DFT results

Calculations on antifluorite diberyllium carbide with PET-OMAD-S+D3(BJ) (machine-learned potential) yield a cell volume per atom of 6.5 Å^3/atom. In experiments on it, the volume is 6.77 Å³/atom (diffraction).
Calculations on rhombohedral Li4SeS [R-3m, rhombohedral] (superlattice with a 1 + 1 repeat) with PBEsol yield a mh* (harmonic average over directions) of 0.617 mₑ, a modulus of rigidity (Hill average) of 29.79 GPa, a VRH Young's modulus of 71.13 GPa, a VRH Poisson's ratio of 0.194, a longitudinal sound velocity vl (polycrystalline) of 5.766 km/s and a speed of sound (shear waves, polycrystal) of 3.553 km/s.
With PBE, we obtain for cubic cadmium difluoride ((001) biaxial strain, ε = +1.5%) an E_strain of 2.813 meV per atom and a mean in-plane stress (negative in compression) of 2.583 GPa.
With PET-OMAD-S (machine-learned potential), we obtain for monoclinic Mg6BiAs3 [Cm, monoclinic] a formation energy from the elements of -0.49 eV/atom.
With PBE, we obtain for T2-MgAl2C2 (+2% strain along [11-20], no Poisson relaxation) a conduction-band effective mass of 0.37 mₑ.
Calculations on YP [Fm-3m] with r2SCAN yield a density of states within about 0.2 eV of the Fermi energy of 0.075 states/eV per atom.
Calculations on MoP [P-6m2] (at 6 GPa) with r2SCAN yield a cell volume per atom of 14.1 Å^3/atom. Measurements on MoP (P-6m2) at ambient pressure find a volume of 14.35 Å³/atom (diffraction).
Calculations on ZrPtGe [F-43m] (-3% uniaxial strain along [110], other dimensions held) with HSE06@PBE yield a calculated lowest direct bandgap of 2.197 eV.
With PBEsol on HSE06 bands+SOC, we obtain for trigonal magnesium germanium nitride [P3m1, trigonal] ((0001) biaxial strain, ε = -0.75%) a spherically averaged electron mobility μn (300 K) of 580.5 cm² V⁻¹ s⁻¹, an electron mobility (strain-plane average, 300 K) of 626.3 cm² V⁻¹ s⁻¹ and a μe at 300 K (⊥ strained plane) of 489.1 cm² V⁻¹ s⁻¹.
With PBE, we obtain for trigonal BaAlGeH [P3m1, trigonal] (+1.6% strain along [0001], no Poisson relaxation) an E_strain of 0.947 meV per atom and a uniaxial stress (tension positive) of 0.963 GPa.
Calculations on cubic NiAg2Al [F-43m, cubic] with PET-OMat-S (machine-learned potential) yield a formation energy from the elements of -0.05 eV/atom.
With PBE, we obtain for B19 TiPt [Pmma, orthorhombic] a density of states within about 0.2 eV of the Fermi energy of 1.036 states/eV per atom and an average Fermi velocity of 3.242 10⁵ m/s.
Calculations on Ge5Si [P3m1] (+0.75% biaxial strain in the (11-20) plane) with GFN1-xTB (tight binding) yield an E_strain of 1.129 meV per atom and a mean in-plane stress (negative in compression) of 0.982 GPa.
With PBE, we obtain for niggliite (PtSn) a density of states within about 0.2 eV of the Fermi energy of 0.364 states/eV per atom and an average Fermi velocity of 9.714 10⁵ m/s.
With GW (G0W0@PBEsol), we obtain for cubic magnesium monoxide [Fm-3m, cubic] (1.5 GPa) a calculated bandgap of 7.30 eV. In the lab, MgO (rock salt, Fm-3m) at ambient pressure shows a band gap of 7.7 eV.
Calculations on graphite (C) [P63/mmc] with rev-vdW-DF2 yield a C44 of 3.69 GPa and a VRH Poisson's ratio of 0.212. In experiments on it, the C44 is 3.84 GPa (graphite, from TA phonon dispersion slope, inelastic neutron scattering) and the Poisson's ratio is 0.31 (graphite, polycrystal, 298 K, isotropic graphite, extrapolated to zero porosity).
With SevenNet-0 (machine-learned potential), we obtain for rhombohedral Mg2Ni3N [R-3m, rhombohedral] a C44 of 41.09 GPa, a VRH Poisson's ratio of 0.335, a longitudinal sound velocity vl (polycrystalline) of 6.284 km/s, a speed of sound (shear waves, polycrystal) of 3.131 km/s and a Debye temperature ΘD from the average sound velocity of 464.2 K.
With PET-OMAD-S (machine-learned potential), we obtain for cubic Mg8Si3Ge [Pm-3m, cubic] a formation energy from the elements of -0.19 eV/atom.
With PET-MAD-S 1.6 (machine-learned potential), we obtain for trigonal InAuPtSn [P3m1, trigonal] a modulus of rigidity (Hill average) of 27.20 GPa, a VRH Young's modulus of 74.09 GPa, a C11 of 112.3 GPa, a C12 of 81.91 GPa, a C13 of 57.61 GPa and a C33 of 195.7 GPa.
Calculations on BaZn [Pm-3m] (on the lattice of BaHg) with PBEsol yield a density of states within about 0.2 eV of the Fermi energy of 0.774 states/eV per atom and an average Fermi velocity of 6.036 10⁵ m/s.
Calculations on tetragonal CdZnS2 [P-4m2, tetragonal] with RPBE yield a cell volume per atom of 23.8 Å^3/atom.
With PBEsol, we obtain for tetragonal AgLi [I41/amd, tetragonal] a resistivity ρ at 300 K of 6.1 uOhm cm.
Calculations on VCoSi [F-43m] with PET-OMat-S (machine-learned potential) yield a frequency of the lowest Γ-point optical mode (negative values denote imaginary frequencies) of 296.1 cm-1.
With r2SCAN, we obtain for TiNb2CN2 [P-6m2] a cell volume per atom of 10.7 Å^3/atom.